Calculations on ZrAgGa (space group C2/m, monoclinic) with GGA-PBEsol (remark: without LO-TO splitting) yield a highest Γ-point phonon frequency of 261 1/cm. Calculations on Ti2Sn (space group I4/mmm, tetragonal) (+3.6% shear strain between [001] and [100]) with GGA-PBEsol (remark: without LO-TO splitting) yield a highest Γ-point phonon frequency of 271 1/cm. Calculations on HfSn2S6 (space group R-3) with PET-OMAD-S+D3(BJ) (machine-learned potential) (remark: without LO-TO splitting) yield a highest Γ-point phonon frequency of 331 1/cm. Calculations on Gd2Ni2Si5Ge (space group Amm2, orthorhombic) with r²SCAN (remark: without LO-TO splitting) yield a highest Γ-point phonon frequency of 411 1/cm. Calculations on InGa2AlSb2As2 (space group Cm, monoclinic) (-3% uniaxial strain along [001], other dimensions held) with SevenNet-0 (machine-learned potential) (remark: without LO-TO splitting) yield a highest Γ-point phonon frequency of 311 1/cm. Calculations on BN (space group P-6m2, hexagonal) (-4.5% uniaxial strain along [1-100], other dimensions held) with GFN1-xTB (tight binding) (remark: without LO-TO splitting) yield a highest Γ-point phonon frequency of 1415 1/cm. In experiments on unstrained BN (hexagonal layered (h-BN), P63/mmc), the highest zone-centre phonon is 1365 cm⁻¹ (powder, Raman spectroscopy). With AM05, we obtain for MgCd2Hg2Te5 (space group I-4m2, tetragonal) (remark: without LO-TO splitting) a highest Γ-point phonon frequency of 274 1/cm. Calculations on Al6Si5 (space group R-3c, rhombohedral) with r²SCAN (remark: without LO-TO splitting) yield a highest Γ-point phonon frequency of 427 1/cm. With GGA-PBEsol, we obtain for CdAlBiS (space group R3m, rhombohedral) (remark: without LO-TO splitting) a highest Γ-point phonon frequency of 398 1/cm. Calculations on NbP2 (space group C2/m, monoclinic) with r²SCAN (remark: without LO-TO splitting) yield a highest Γ-point phonon frequency of 439 1/cm. Calculations on CaLaNiCu (space group Amm2, orthorhombic) (-3% uniaxial strain along [001]) with PET-OMAD-S (machine-learned potential) (remark: doubtful: it relaxed to a cell whose proportions differ from the given one's by over 8%; without LO-TO splitting) yield a highest Γ-point phonon frequency of 205 1/cm. Calculations on fluorite-type PtIn2 (+0.75% uniaxial strain along [110]) with HSE (remark: without LO-TO splitting) yield a highest Γ-point phonon frequency of 138 1/cm.